DFT results

As measured, Hg2GeTe4 (I-4) has a band gap of 0.4 eV (polycrystal, Goldsmid-Sharp estimate from the measured Seebeck maximum). Hg2GeTe4 [P2_12_12_1] was studied in r²SCAN+rVV10, where its calculated band gap equals 0.36 eV. TiNb [Pnma] was studied in r²SCAN+D4, where its D_calc equals 6.69 g/cm³, its decomposition energy (negative if stable) equals 52 meV/atom and its electronic density of states at the Fermi level N(EF) equals 1.42 per eV per atom.